Formula	Symmetry	Case	Method	Result	experiment
AuCaO6Pb2	Cmmm	-	DFT (r2SCAN)	least plasma energy over polarisations 1.21 eV; share of sunlight that a flat surface absorbs 74 %; transmittance of daylight through a film 200 nm thick 14 %	-
HTeO2F	P212121	-	r2SCAN+D4	density 4.61 g/cm³	-
Dy2Ga5Pd3	Ibam	-	DFT (r2SCAN)	volume 18 Å³/atom	-
HfRaS3	P6_3/mmc	-	r2SCAN+rVV10	net moment 0.0 μB/atom	-
AgMgY	P-62m	-	r2SCAN, from the optical spectrum	plasma energy of the free electrons 3.85 eV	-
Ca2Mg5Si4	Immm	-	DFT (r2SCAN)	volume 21 Å³/atom	-
lithium gallium oxide	I-42d	temperature: 300, carriers: electrons, doping: 19	AMSET in r2SCAN with spin-orbit coupling	mobility of electrons at 300 K by AMSET 151 cm²/(V s); Seebeck coefficient with 10¹⁹ electrons per cm³ at 300 K by AMSET -168 μV/K; peak power factor with electrons at 300 K by AMSET 3.6 μW/(cm K²)	-
dichromium triselenide	P6_3/mcm	-	r2SCAN+rVV10	energy of formation -0.8 eV/atom	Cr2Se3 (phase not stated): formation enthalpy -268 kJ/mol (derived from transport rate data, chemical transport rates)
gallium sesquisulfide	C2	-	DFT (r2SCAN)	electronic permittivity 5.75	Ga2S3 (γ, F-43m): electronic permittivity 5.8 (298 K, infrared reflectivity)
AuCs3I2	I4/mmm	-	G0W0 from r2SCAN (with r2SCAN's spin-orbit coupling added)	theoretical least direct gap by G0W0 with spin-orbit coupling 5.06 eV; theoretical excess of the least direct gap over the band gap by G0W0 with spin-orbit coupling 0.00 eV	-
C2HfTi	R-3m	-	PBEsol, fully quasi-harmonic	mean linear thermal expansion at 300 K in the full quasi-harmonic approximation by PBEsol 6.0 10⁻⁶/K	-
ZnBe2S3	Pmn21	carriers: holes	PBEsol, with HSE06's band energies	hole mobility from full matrix elements, along the best axis 160 cm²/(V s); weighted hole mobility, the mobility times the density-of-states mass to the power 3/2 110 cm²/(V s); momentum relaxation time of holes 26 fs; size of the Seebeck coefficient with 10¹⁸ holes per cm³, by that model 460 μV/K; acoustic phonons' share of the holes' resistance, to the nearest 5% 5 %; holes' density-of-states mass on HSE06's bands 1.36 mₑ	-
GaN2Si2	P-3m1	-	r2SCAN+rVV10	volume 14 Å³/atom	-
Ga5Cr3O12	I213	-	r2SCAN+U	volume 10 Å³/atom	-
Bi12O20Ti	I23	-	DFT (r2SCAN)	mean electron mass 0.72 m_e	-
Bi2Se2Te	R3m	-	HSE06 with spin-orbit coupling	share of the conduction edge's spins on one axis in HSE06 50 %; spin splitting at the conduction edge in HSE06 134 meV; band gap with spin-orbit coupling in HSE06 0.33 eV; spin splitting at the valence edge in HSE06 41 meV; Rashba coefficient of the conduction edge in HSE06 1.68 eV Å; overall share of the conduction edge's spins on one axis in HSE06 50 %	Bi2Se2Te (alloy, R-3m): band gap 0.25 eV (ARPES at 10-80 K)
In3Ta	I4/mmm	-	DFT (r2SCAN)	volume 21 Å³/atom	-
BPd4Sr	Pnma	-	r2SCAN, from the optical spectrum	plasma energy of the free electrons 3.26 eV	-
CdF6GaLi	P312	-	DFT (r2SCAN)	electronic permittivity 2.27; lowest optical vibration at Γ 103 cm⁻¹; highest vibration at Γ, with the longitudinal shift 589 cm⁻¹	-
O12Tm6U	R-3	-	DFT (r2SCAN)	bulk modulus 158 GPa	-
h-BN-type zinc(II) oxide	-	-	DFT (r2SCAN)	density 5.97 g/cm³; energy above competing phases 59 meV/atom; cohesive energy 3.73 eV/atom	ZnO (P63mc): cohesive energy 174 kcal/mol (four-coordinate structure); ZnO (zincite, P63mc): density 5.6 g/cm³ (synthetic)
sodium hydrogen selenide	R3m	-	DFT (r2SCAN)	bulk modulus 20 GPa; shear modulus 8 GPa; Young's modulus 21 GPa	-
Ca3Cu2Zn2P4	P-3m1	-	DFT (r2SCAN)	theoretical band gap 0.2 eV	-
dzharkenite (iron diselenide)	-	-	DFT (r2SCAN)	density 7.39 g/cm³; cohesive energy 3.51 eV/atom	density 7.34 g/cm³ (dzharkenite, pyrite type, from X-ray cell)